Sb4STe5, neutral vacant Te site (Va_Te) (site 5 of 5) in a sheet, 20-atom cell by hybrid DFT (HSE06) => calculated maximum gap around the Fermi energy 0.431 eV, calculated energy separation between the highest filled and lowest empty states 0.431 eV
KAsSeO6 (space group P312), neutral O vacancy, 27-atom cell by HSEsol => calculated maximum gap around the Fermi energy 3.795 eV, calculated energy separation between the highest filled and lowest empty states 3.795 eV
Ga8P7As (space group Fmm2) by hybrid DFT (HSE06) => calculated maximum gap around the Fermi energy 2.185 eV, calculated energy separation between the highest filled and lowest empty states 2.185 eV
AgIn4AlTe8 (space group P-42m) by DFT (PBEsol) => calculated maximum gap around the Fermi energy 0.412 eV, calculated energy separation between the highest filled and lowest empty states 0.412 eV
scandium nickel oxide (Sc2Ni2O7) (space group Fd-3m), Dy substitutional on Sc (Dy_Sc), 1 in 8 by hybrid DFT (HSE06) (remark: doubtful) => calculated maximum gap around the Fermi energy 1.277 eV
potassium lithium arsenide (KLi2As) (space group Pmmn), Zn substitutional on Li (Zn_Li), 1 in 32 by hybrid DFT (HSE06) => calculated maximum gap around the Fermi energy 1.142 eV, calculated energy separation between the highest filled and lowest empty states 0.000 eV
LiTlSSe (space group I2_12_12_1), Zn substitutional on Li (Zn_Li), 25% Zn by hybrid DFT (HSE06) (remark: doubtful) => calculated maximum gap around the Fermi energy 0.748 eV
RbAuI4O12 (space group P1), neutral O vacancy (site 3 of 6), 36-atom cell by HISS => calculated maximum gap around the Fermi energy 3.128 eV, calculated energy separation between the highest filled and lowest empty states 3.128 eV [experiment: undoped RbAuI4O12 (C2): band gap 2.5 eV]
MgCd6Se6Te (space group R3m), neutral Mg-on-Cd antisite defect (Mg_Cd) (site 5 of 6), 42-atom cell by DFT (r2SCAN) => calculated maximum gap around the Fermi energy 1.040 eV, calculated energy separation between the highest filled and lowest empty states 1.040 eV
BaZrAs2O8 (space group P-3), Sb substituting for As, 1 in 6 by DD-r2SCANH => calculated maximum gap around the Fermi energy 7.022 eV, calculated energy separation between the highest filled and lowest empty states 7.022 eV
Sc2TiVO6 (space group R3) by hybrid DFT (HSE06) (remark: not the ground state) => calculated maximum gap around the Fermi energy 3.125 eV, calculated energy separation between the highest filled and lowest empty states 1.615 eV, largest atomic spin magnetic moment 2.494 μB
Zn7S3Te4 (space group Imm2), neutral S vacancy (site 2 of 2), 28-atom cell by MGGAC => calculated maximum gap around the Fermi energy 1.511 eV, calculated energy separation between the highest filled and lowest empty states 1.511 eV
hafnium zirconium selenide (Hf2Zr3Se10) (space group P-1) by HSE06+D3(BJ) => calculated maximum gap around the Fermi energy 1.052 eV, calculated energy separation between the highest filled and lowest empty states 1.052 eV
FeSeS (space group P21/c), neutral S interstitial, 24-atom cell by evGW0@r2SCAN => calculated maximum gap around the Fermi energy 0.902 eV, calculated energy separation between the highest filled and lowest empty states 0.902 eV
BiSeI (space group P2_1/m), Br substitutional on I (Br_I), 1 in 8 by DD-PBE0 => calculated maximum gap around the Fermi energy 1.865 eV, calculated energy separation between the highest filled and lowest empty states 1.865 eV [experiment: undoped BiSeI (SbSI type, Pnma): band gap 1.32 eV]
wurtzite MgTe (space group P63mc), Ge substituting for Te, 1 in 18 by mTASK => calculated maximum gap around the Fermi energy 2.605 eV, calculated energy separation between the highest filled and lowest empty states 0.000 eV [experiment: undoped MgTe (β, wurtzite, P63mc): band gap 3.49 eV (direct)]
Hg2OCl (space group P-1) by DFT (LDA) => calculated maximum gap around the Fermi energy 1.651 eV, calculated energy separation between the highest filled and lowest empty states 1.651 eV
rubidium scandium thallium chloride (RbScTl2Cl6) (space group R3), Zn substitutional on Tl (Zn_Tl) (site 1 of 2), 25% Zn by hybrid DFT (HSE06) => calculated maximum gap around the Fermi energy 2.261 eV, calculated energy separation between the highest filled and lowest empty states 0.982 eV, total spin magnetic moment of the cell 1 μB, largest atomic spin magnetic moment 0.341 μB
zinc-blende BN by hybrid DFT (HSE06) => calculated maximum gap around the Fermi energy 5.809 eV, calculated energy separation between the highest filled and lowest empty states 5.809 eV [experiment: band gap 6.4 eV (zincblende, 300 K)]
gallium aluminum arsenide (Ga3AlAs4) (space group R3m) by r2SCAN0 => calculated maximum gap around the Fermi energy 2.406 eV, calculated energy separation between the highest filled and lowest empty states 2.406 eV [experiment: Ga0.75Al0.25As (alloy, F-43m): band gap 1.81 eV (film, 300 K, direct, reflectivity)]
M'-GdTaO4 by DFT (r2SCAN) => calculated maximum gap around the Fermi energy 4.441 eV, calculated energy separation between the highest filled and lowest empty states 4.441 eV
CaGa2As2 (space group P63/mmc), In substituting for Ga, 1 in 28 by hybrid DFT (HSE06) => calculated maximum gap around the Fermi energy 0.468 eV, calculated energy separation between the highest filled and lowest empty states 0.468 eV
Mg2Cd6S3Se5 (space group Cm), Au substituting for Mg (site 1 of 2), 1 in 4 by hybrid DFT (HSE06) (remark: doubtful: a hybrid seldom loses a moment, so this one has probably kept a false state from its start) => calculated maximum gap around the Fermi energy 1.552 eV, calculated energy separation between the highest filled and lowest empty states 0.000 eV, total spin magnetic moment of the cell 0.000 μB, largest atomic spin magnetic moment 0.000 μB
tetragonal scheelite BiVO4 by RS-DDH => calculated maximum gap around the Fermi energy 3.353 eV, calculated energy separation between the highest filled and lowest empty states 3.353 eV
Na3InP2O8 (space group C2/m), Si substituting for P, 1 in 8 by r2SCAN0 (remark: doubtful) => calculated maximum gap around the Fermi energy 3.557 eV
rhombohedral LaGaO3 (space group R-3c), Ir substituting for Ga, 1 in 8 by DD-PBE0 => calculated maximum gap around the Fermi energy 4.419 eV, calculated energy separation between the highest filled and lowest empty states 4.419 eV [experiment: undoped LaGaO3 (Pnma): band gap 4.4 eV]
CsSnF3 (space group Pnma) by AM05 => calculated maximum gap around the Fermi energy 3.719 eV, calculated energy separation between the highest filled and lowest empty states 3.719 eV
trirutile-type NiTa2O6, C substitutional on Ni (C_Ni), 1 in 4 by B3LYP => calculated maximum gap around the Fermi energy 4.443 eV, calculated energy separation between the highest filled and lowest empty states 4.443 eV, total spin magnetic moment of the cell 6 μB, largest atomic spin magnetic moment 1.750 μB
CuC2NH2Br, sheet by HISS => calculated maximum gap around the Fermi energy 2.356 eV, calculated energy separation between the highest filled and lowest empty states 2.356 eV
InGaAs2 (space group Pmc21) by PBE0-1/3 => calculated maximum gap around the Fermi energy 1.775 eV, calculated energy separation between the highest filled and lowest empty states 1.775 eV [experiment: Ga0.5In0.5As (alloy): band gap 0.8 eV (polycrystal, 100 K, direct, n = 5e16 to 2.5e18 cm-3, photoconductivity)]
Ca2Ta2O7 (space group Fd-3m), Bi substituting for Ta, 1 in 8 by LAK (remark: doubtful) => calculated maximum gap around the Fermi energy 1.310 eV
Be2SSe (space group I-42d) by DD-RSH-CAM => calculated maximum gap around the Fermi energy 4.161 eV, calculated energy separation between the highest filled and lowest empty states 4.161 eV